With PBEsol, we obtain for tetragonal HfTi$_5$Sb$_2$ (No. 115) (remark: without LO-TO splitting) a highest optical phonon frequency at Γ of 294 cm-1. With PBEsol, we obtain for sanmartinite (zinc tungstate) ([001] axis strained uniaxially by +1.2%) (remark: without LO-TO splitting) a highest optical phonon frequency at Γ of 879 cm-1. When unstrained ZnWO4 (P2/c) is measured, the highest zone-centre phonon is 906 cm⁻¹ (Raman spectroscopy). Calculations on monoclinic BiAsSe (No. 12) (external pressure of 1 GPa) with rVV10 (remark: without LO-TO splitting) yield a highest optical phonon frequency at Γ of 205 cm-1. Calculations on Na2HgBi (Cmcm) (on the lattice of Na2AuBi) with PBEsol (remark: without LO-TO splitting) yield a highest optical phonon frequency at Γ of 189 cm-1. Calculations on monoclinic VHfSe$_2$Te$_2$ (No. 10) with HSE06+D3(BJ) (remark: without LO-TO splitting) yield a highest optical phonon frequency at Γ of 262 cm-1. With r²SCAN, we obtain for rhombohedral Zn$_4$Cd$_4$S$_5$Se$_3$ (No. 160) (remark: without LO-TO splitting) a highest optical phonon frequency at Γ of 333 cm-1. With PBEsol, we obtain for orthorhombic Zn$_2$CdSe$_3$ (No. 44) (remark: without LO-TO splitting) a highest optical phonon frequency at Γ of 219 cm-1. Calculations on Mo2GaC MAX phase (P63/mmc) with r²SCAN (remark: without LO-TO splitting) yield a highest optical phonon frequency at Γ of 611 cm-1. Calculations on TiPdSn (F-43m) (on the lattice of HfPdSn) with PET-MAD-S 1.6 (machine-learned potential) (remark: without LO-TO splitting) yield a highest optical phonon frequency at Γ of 189 cm-1. Calculations on tetragonal InMn$_2$AgTe$_4$ (No. 121) with PBEsol (remark: without LO-TO splitting) yield a highest optical phonon frequency at Γ of 202 cm-1. With LDA, we obtain for monoclinic Sr$_2$Sb$_2$O$_5$ (No. 12) (remark: doubtful: it relaxed to a cell whose proportions differ from the given one's by over 8%; without LO-TO splitting) a highest optical phonon frequency at Γ of 572 cm-1. With PET-OMAD-S (machine-learned potential), we obtain for orthorhombic InGaAg$_2$Sr (No. 44) (remark: doubtful: it relaxed to a cell whose proportions differ from the given one's by over 8%; without LO-TO splitting) a highest optical phonon frequency at Γ of 188 cm-1.